In the lab, CrF6K2Na (Fm-3m) shows a volume of 14.17 Å³/atom (293 K, diffraction). Within PET-OMat-S (machine-learned potential), cubic elpasolite CrF6K2Na is found to have a cell volume per atom of 15.0 A^3/atom.

S5SeZn6 (P3m1, #156) ((0001) biaxial strain, ε = +0.75%) was studied in DFT-PBEsol, where its cell volume per atom equals 19.9 A^3/atom.

TaNbN2 (Imm2) (+1% uniaxial strain along [001]) was studied in MACE-MPA-0 (machine-learned potential), where its cell volume per atom equals 11.0 A^3/atom.

MgSnTe2 (R-3m, #166) was studied in PET-OMat-S (machine-learned potential), where its cell volume per atom equals 29.9 A^3/atom.

Within SevenNet-l3i5 (machine-learned potential), PbTi2SnO6 (P4/mmm) is found to have a cell volume per atom of 12.5 A^3/atom.

Within MACE-MPA-0 (machine-learned potential), As3BiNi4 (Pmm2, #25) (uniaxial strain ∥ [100]: -0.5%) is found to have a cell volume per atom of 15.8 A^3/atom.

Within DFT (LDA), BN2Sc (P-62m, #189) is found to have a cell volume per atom of 10.1 A^3/atom.

CuGe2Na2O6 (P21/c, #14) was studied in SevenNet-0 (machine-learned potential), where its cell volume per atom equals 14.9 A^3/atom.

Mg2Pt3O8 (P63mc) was studied in PET-OMAD-S (machine-learned potential), where its cell volume per atom equals 11.3 A^3/atom.

ordered Ge0.25Si0.75 (P-4m2, #115) was studied in PET-OMat-S (machine-learned potential), where its cell volume per atom equals 21.1 A^3/atom.

O3SSn2 (R-3m, #166) was studied in DFT-r2SCAN, where its cell volume per atom equals 16.6 A^3/atom.

Ag2AlCo (R-3m, #166) was studied in DFT-PBE, where its cell volume per atom equals 15.7 A^3/atom.

Measurements on GaP (F-43m) find a volume of 20.24 Å³/atom (diffraction). Within GFN1-xTB (tight binding), zinc-blende GaP is found to have a cell volume per atom of 22.5 A^3/atom.

Experimentally, TiO2 (I41/amd) at ambient pressure has a volume of 12.01 Å³/atom (diffraction). Within rigid-ion Morse (force field), anatase TiO2 (I41/amd) (at 4 GPa) is found to have a cell volume per atom of 11.2 A^3/atom.

Experiment gives unstrained NaSn2As2 (R-3m) a volume of 25.55 Å³/atom (diffraction). Within BLYP, NaSn2As2 (R-3m) (-0.5% biaxial strain in the (0001) plane) is found to have a cell volume per atom of 29.2 A^3/atom.

Within PET-OMat-S (machine-learned potential), Al5GaN6 (P31m, #157) (uniaxial strain ∥ [0001]: -1.5%) is found to have a cell volume per atom of 10.7 A^3/atom.

CNTaV (Pmm2, #25) (at 4 GPa) was studied in DFT-PBE, where its cell volume per atom equals 10.0 A^3/atom.

Within MACE-MPA-0 (machine-learned potential), C3Ge2Si5 (R3m, #160) (at 2.5 GPa) is found to have a cell volume per atom of 13.6 A^3/atom.

Within DFT-PBE, HfTiN2 (P-6m2) is found to have a cell volume per atom of 10.7 A^3/atom.

Experimentally, SnO2 (P42/mnm) has a volume of 11.91 Å³/atom (diffraction). Within SevenNet-0 (machine-learned potential), SnO2 (P3221) is found to have a cell volume per atom of 17.7 A^3/atom.

Experimentally, NNaSn (P63mc) has a volume of 17.44 Å³/atom (220 K, diffraction). Within DFT-PBEsol, NNaSn (P63mc, #186) is found to have a cell volume per atom of 17.3 A^3/atom.

Experiment gives unstrained Li2SrNb2O7 (I4/mmm) a volume of 11.76 Å³/atom (diffraction). Li2SrNb2O7 (I4/mmm) (+2% biaxial strain in the (001) plane) was studied in PET-OMat-S (machine-learned potential), where its cell volume per atom equals 12.5 A^3/atom.

CuO4Sn3 (P4mm, #99) was studied in PBE+D3(BJ) (remark: not the ground state), where its cell volume per atom equals 17.0 A^3/atom.

Experimentally, CdTe (F-43m) has a volume of 34.01 Å³/atom (diffraction). Within DFT-PBEsol, wurtzite CdTe (P63mc) is found to have a cell volume per atom of 33.9 A^3/atom.

Within DFT-r2SCAN, ordered Cd0.5Zn0.5S (R3m, #160) (uniaxial strain ∥ [0001]: -1.6%) is found to have a cell volume per atom of 22.3 A^3/atom.

Within DFT-PBE, CuPt-ordered Ga2PAs (R3m) is found to have a cell volume per atom of 22.3 A^3/atom.

Within PBE+D3(BJ), SSeW (Cm, #8) is found to have a cell volume per atom of 18.7 A^3/atom.

As measured, unstrained CrMnO4 (Cmcm) has a volume of 12.84 Å³/atom (298 K, diffraction). Within DFT-PBE, CrMnO4 (Cmmm, #65) (uniaxial strain ∥ [001]: +0.8%) is found to have a cell volume per atom of 9.6 A^3/atom.

As measured, As2Ba2Zn (Ibam) has a volume of 30.14 Å³/atom (200 K, diffraction). As2Ba2Zn (Ibam, #72) was studied in PET-MAD-S 1.6+D3(BJ) (machine-learned potential), where its cell volume per atom equals 29.9 A^3/atom.

Within DFT-PBE, ordered In0.25Ga0.25Al0.5Sb (P-4m2, #115) is found to have a cell volume per atom of 31.6 A^3/atom.

AsIn6P5 (Cm, #8) was studied in DFT-PBE, where its cell volume per atom equals 27.3 A^3/atom.

CdGa2GeO8Zn2 (Cm, #8) was studied in PET-MAD-S 1.6 (machine-learned potential), where its cell volume per atom equals 11.2 A^3/atom.